Compound	Space group	System	Functional	Remark	Cell volume per atom [Å3/atom]	lab value
tetragonal ordered Cd0.2Zn0.8Se	I-4m2	-	Stillinger-Weber (force field)	-	23.7	-
monoclinic HfTa3Cr2C6	C2	no spin	PBEsol	-	10.4	-
tetragonal Na2La2Zr3O10	I4/mmm	at 2 GPa	PET-OMAD-S (machine-learned potential)	-	14.4	-
triclinic In3As2Sb	P1	+2.25% biaxial strain in the (010) plane	PBEsol	doubtful: it relaxed to a cell whose proportions differ from the given one's by over 8%	31.2	-
monoclinic Zr4Ni4GeSi3	Pm	-	PBEsol	-	14.8	-
Cu2PbO2	C2/c	-	PET-MAD-S 1.6 (machine-learned potential)	-	14.9	volume = 15.08 Å³/atom (diffraction)
tetragonal zircon BiVO4	I41/amd	-2.4% uniaxial strain along [110]	LDA	-	14.0	unstrained BiVO4 (I41/amd): volume = 14.63 Å³/atom (diffraction)
rock salt SiC	Fm-3m	+3.6% uniaxial strain along [111]	PBEsol	-	8.6	unstrained SiC (24-layer polytype, R3m): volume = 10.37 Å³/atom (diffraction)
monoclinic YTaO4	P2_1	-0.5% biaxial strain in the (010) plane	PBE	-	12.1	unstrained YTaO4 (P2/c): volume = 12.25 Å³/atom (diffraction)
trigonal CaGaGeH	P3m1	+1% biaxial strain in the (0001) plane	LDA	-	16.7	unstrained CaGaGeH (P3m1): volume = 17.90 Å³/atom (diffraction)
orthorhombic CoNi2Si6	Immm	+0.75% biaxial strain in the (001) plane	PBEsol	-	12.8	-
monoclinic Ga2Te3	Cc	-	PET-OMAD-S (machine-learned potential)	-	30.4	-
cubic AuInFe4Se8	F-43m	-	MACE-MPA-0 (machine-learned potential)	-	20.7	-
rhombohedral Sc2BiAlO6	R3	-	MACE-MPA-0+D3(BJ) (machine-learned potential)	-	11.6	-
Mo6GaAs	Pm-3	+2% biaxial strain in the (001) plane	PET-MAD-S 1.6 (machine-learned potential)	-	15.6	-
GaAlO3	Pm-3m	-	RPBE	-	10.1	-
rhombohedral YGaN2	R-3m	-	PBEsol	-	11.8	-
tetragonal Ba2ZrTiO6	P4/mmm	+3% uniaxial strain along [001]	LDA	-	13.5	-
orthorhombic AuTe2Cl	Cmcm	at 1.5 GPa	PBEsol	-	25.3	AuTe2Cl (Cmcm) at ambient pressure: volume = 26.16 Å³/atom (diffraction)
chalcopyrite AgGaS2	I-42d	-	PBEsol	-	20.9	volume = 21.30 Å³/atom (diffraction)
tetragonal Ba2TiSnO6	P4/mmm	+1% biaxial strain in the (001) plane	AM05	-	13.5	-
ZrTa6C7	R-3m	-1.5% biaxial strain in the (0001) plane	PET-OMat-S (machine-learned potential)	-	11.2	-
tetragonal CdSnO2	P4/nmm	-	PBE+D3(BJ)	-	16.2	-
tetragonal MgCu2Se2	P-4m2	-	PET-OMAD-S (machine-learned potential)	-	19.0	-